Computed values

1. wurtzite gallium phosphide (P6₃mc): MS-B86bl computed band gap 1.6 eV; vs measured: GaP (P63mc): band gap = 2.19 eV (nanostructure, film, 10 K, photoluminescence excitation)
2. La3CuGe3 (Imm2), -3% biaxial strain in the (001) plane: r2SCAN+SOC computed band gap 0.0 eV